Calculated properties

With DFT (LDA), we obtain for a neutral I-on-Te antisite in K2TeBr4I2 in I4/m (36-atom cell) a cell spin magnetic moment of 0.994 μB and a maximum site-projected spin moment of 0.321 μB.
Calculations on the (100) surface of In4GeS3 in Pmmn (8.3 Å film) with r2SCAN+SOC yield an E_vac − EF of 4.03 eV.
With hybrid DFT (HSE06), we obtain for the (11-20) surface plane of Mg2Cd3STe4 in R3m (thickness t = 6.7 Å) a surface energy σ of 0.28 J/m².
With hybrid DFT (HSE06), we obtain for P substituting for O (2-fold site) in alpha-V2O5 in Pmmn (1 in 20) (remark: doubtful) a calculated largest spacing between adjacent energy levels near the Fermi level of 0.750 eV. In the lab, undoped V2O5 (Pmmn) shows a band gap of 2.06 eV (powder, diffuse reflectance).
With DFT (PBEsol), we obtain for SrLaTi2O6 in P4/mmm a mean atomic volume of 11.9 Å3/atom.
Calculations on Cu_Co in L12-ordered CoPt3 (1 of 8 replaced) with DFT (PBEsol) yield a ΔE_sub of -0.37 eV.
With optB86b-vdW, we obtain for Nb_Ti in TiCo4Au in F-43m (1 of 4 replaced) (remark: doubtful: it includes the strain energy of another functional's geometry) a ΔE_sub of 0.41 eV.
Calculations on InGa5Te4S2 in Cm with r2SCAN+D3(BJ) yield a lattice parameter along the a axis of 17.37 Å, a lattice constant b of 3.973 Å, a lattice constant c of 10.41 Å and a lattice angle β of the conventional cell of 107.3 degrees.
With SOGGA, we obtain for Ni6SnSe2 in I4mm (remark: doubtful: it includes the strain energy of another functional's geometry) an E_form of -0.28 eV per atom.
Calculations on C_i[0] in Nb2MoSi2 in P4/mbm (pure-element reservoirs, 30-atom supercell) with hybrid DFT (HSE06) (remark: doubtful: it includes the strain energy of another functional's geometry) yield an E_form of 0.88 eV.
Calculations on the (11-20) surface of Sr2CN2F2 in P-3m1 (10.0 Å film) with SevenNet-l3i5+D3(BJ) (machine-learned potential) yield a surface energy σ of 0.70 J/m².
Calculations on the (100) surface plane of TaPd3 in Pmmn (thickness t = 9.1 Å) with rev-vdW-DF2 yield an E_vac − EF of 4.96 eV.
With r2SCAN+D3(BJ)-ATM+SOC, we obtain for the (001) surface of PdHg in P213 (5.2 Å film) (remark: doubtful: it includes the strain energy of another functional's geometry) a surface energy σ of 0.97 J/m².
Calculations on Ni substituting for Mn in VMnFeCo in F-43m (1 in 8) with DFT (r2SCAN) (remark: doubtful) yield an average DOS within approximately ±0.4 eV of the Fermi level of 0.458 states/eV per atom, a spin polarization near the Fermi level of 21.07 %, a cell spin magnetic moment of 38.79 μB and a maximum site-projected spin moment of 3.191 μB.
With RS-DDH, we obtain for V_Fr[0] in FrSbO3 in P-1 (30 atoms/cell) a calculated largest spacing between adjacent energy levels near the Fermi level of 4.194 eV, a calculated energy of the lowest unoccupied state relative to the highest occupied state of 4.194 eV, a cell spin magnetic moment of 1 μB and a maximum site-projected spin moment of 0.594 μB.
With DFT (r2SCAN), we obtain for the (010) surface plane of Li5NBr2 in Immm (thickness t = 6.0 Å) an ionization potential (IP) of 4.33 eV.